Calculations on Ni₂PdTi₆W₃ [Immm, no. 71] with PBEsol yield an average volume per atom of 14.5 Å^3/atom.
In experiments on PbPo (Fm-3m), the volume is 35.77 Å³/atom (diffraction). With OFR2, we obtain for PbPo (lead polonide) [F4̄3m, no. 216] an average volume per atom of 49.3 Å^3/atom.
With PBEsol, we obtain for As₂CuMg₂O₈ [P1̄, no. 2] an average volume per atom of 12.0 Å^3/atom.
Calculations on In3Al4P4As3 [R3m] (at 3 GPa) with r2SCAN+D4 yield an average volume per atom of 22.6 Å^3/atom.
With r2SCAN+SOC, we obtain for CMo₂N₂Zr [I4/mmm, no. 139] an average volume per atom of 11.0 Å^3/atom.
With PET-OMat-S (machine-learned potential), we obtain for Ga₂Ru [Fddd, no. 70] (pressurized to 4.5 GPa) an average volume per atom of 14.1 Å^3/atom.
Calculations on Ta5V [P4/mmm] with SevenNet-l3i5 (machine-learned potential) yield an average volume per atom of 17.5 Å^3/atom.
Measurements on unstrained KAuO2 (Pmmm) find a volume of 15.75 Å³/atom (diffraction). With optPBE-vdW, we obtain for KAuO₂ (potassium aurate) [Cmcm, no. 63] (under biaxial strain of -0.75% in the (001) plane) an average volume per atom of 19.2 Å^3/atom.
Calculations on Y4In3GaSe2 [Pm] with HSE06 yield an average volume per atom of 24.9 Å^3/atom.
Experimentally, CoB (Pnma) has a volume of 7.86 Å³/atom (diffraction). With MACE-MPA-0 (machine-learned potential), we obtain for CoB (cobalt monoboride) [Pnma, no. 62] an average volume per atom of 7.8 Å^3/atom.
With r2SCAN+SOC, we obtain for Au₂Ba₂Sn [Immm, no. 71] (under biaxial strain of +1.5% in the (100) plane) an average volume per atom of 30.8 Å^3/atom.
With PBEsol, we obtain for AlB₈Hf₂Ta [P6/mmm, no. 191] an average volume per atom of 9.3 Å^3/atom.